Formula  Space group  System  observed  Method  Remark  Largest local magnetic moment (spin contribution) [Bohr magnetons]
BaRhTeO₆  -  (11-20) film, ≈8-Å-thick layer, indices in the ordered crystal's lattice basis  -  HISS  -  0.753
Ca2CoNiO2  I-42m  -  -  HISS  -  1.250
DyVO4  I41/amd  -  ordered moment = 9 μB (for Dy, 1.85 K)  PBEsol+U  -  4.936
LiNbO3-type MgTiO₃  -  Ru_Ti, 1 of 8 replaced  -  r²SCAN  doubtful: differences from other cells or methods may come from unequal k-meshes, smearings or other settings  1.260
potassium iron silver fluoride (KFeAgF₆)  C2  -  -  r2SCAN+rVV10  -  4.068
intermetallic Fe₄CoPd₂Ni  I4/mmm  -  -  HISS  -  3.319
barium holmium tantalum oxide (Ba₂HoTaO₆)  I4/m  -  -  GGA-PBEsol  -  3.838
plutonium oxide (Pu₂O₃)  P-3m1  -  ordered moment = 0.6 μB (for Pu, below 19 K, by neutron diffraction, on a polycrystal)  PBEsol+U  -  4.254
Rb₂VF₂Br₄  I4/mmm  -  -  HSE03  -  1.006
ErCoIn5  P4/mmm  Cu substituting for Co, 1 in 4  -  r²SCAN  -  2.697
Cd₈Zn₈SeO₁₅  R3m  -  -  LMBJ  -  0.000
MnAs₂F₁₂  P-1  sheet, number of layers: 1  -  LDA+U  -  4.630